First-principles data

| crystal | space group | system | theory | volume [Å³/atom] | measured |
|---|---|---|---|---|---|
| AgTlS₂ | R3̄m | - | PBEsol | 20 | - |
| Ag₃VS₃Te | R3m | - | HSE06 | 29 | - |
| GeSiC | I4̄m2 | under biaxial strain of +1.5% in the (001) plane | PBEsol | 14 | - |
| PdCoSn | P4/nmm | - | PBEsol | 16 | - |
| α-alane (AlH₃) | - | - | LDA | 8 | AlH3 (Pnnm): volume = 9.52 Å³/atom (293 K, diffraction) |
| Ge2STe | R3m | +0.75% biaxial strain in the (0001) plane | PBEsol | 23 | - |
| MnIrCoGe | F4̄3m | - | MACE-MPA-0 (machine-learned potential) | 13 | - |
| In2O3 | C2/m | at 15 GPa | PET-OMat-S+D3(BJ) (machine-learned potential) | 12 | In2O3 (R-3c) at ambient pressure: volume = 12.61 Å³/atom (diffraction) |
| Sr3ScPt4 | P4/mmm | - | HSE03 | 23 | - |
| Pd4CoIr7 | C2 | - | MACE-MPA-0 (machine-learned potential) | 14 | - |
| Pb5Sn2Se7 | Immm | - | r²SCAN | 29 | - |
| Ti₂ZrMoS₈ | P2/m | - | rVV10 | 20 | - |
| In3Al2P3As2 | R3m | -3.6% biaxial strain in the (0001) plane | GFN1-xTB (tight binding) | 23 | - |
| SbSO | I4/mmm | at 2 GPa | r²SCAN | 17 | - |
| HfScIr₂ | P4₂/mmc | uniaxial [100] strain of +1.2% | HSE06 | 17 | - |
| ZrTiO4 | Pmmm | +1.2% uniaxial strain along [010] | PBEsol | 12 | - |
| AlSbSe | P2₁/m | - | r²SCAN+D3(BJ) | 29 | - |
| NbRu₅CoAl₅ | I4̄m2 | at p = 9 GPa | PET-MAD-S 1.6 (machine-learned potential) | 13 | - |
| CsCrSO₆ | P312 | - | PBEsol | 14 | - |
| Ba₂PbTe₃ | P3̄m1 | under biaxial strain of -2% in the (0001) plane | PBEsol | 38 | - |
| Lu₃PBi₂ | P3̄m1 | - | PET-OMat-S (machine-learned potential) | 27 | - |
| VNb3C2N2 | P3m1 | - | vdW-DF3-opt2 | 11 | - |
| Ti₅Rh₃ | Im3̄m | - | HSE12s | 15 | - |
| Sr₂In₆Cd | P3̄m1 | - | MACE-MPA-0 (machine-learned potential) | 29 | - |
| LaYAg₃Zn | Cm | under biaxial strain of +2% in the (100) plane | r²SCAN | 23 | - |
| BaSrCa₄P₂Sb₂ | I4mm | - | PBEsol | 35 | - |
| Nb4CoNi3Si4 | Pm | - | PBEsol | 13 | - |
| Pu₂Rh₂In | P4/mbm | - | r²SCAN | 21 | - |
| SrB₂O₄ | Cccm | - | PBEsol | 11 | SrB2O4 (Pbcn): volume = 12.26 Å³/atom (293 K, diffraction) |
| Al₁₃C₂ | R3̄m | - | HSE06 | 21 | - |
| CoCu | P-3m1 | - | r²SCAN | 11 | - |
| Cu₃Ni | P6₃/mmc | - | EAM (force field) | 12 | - |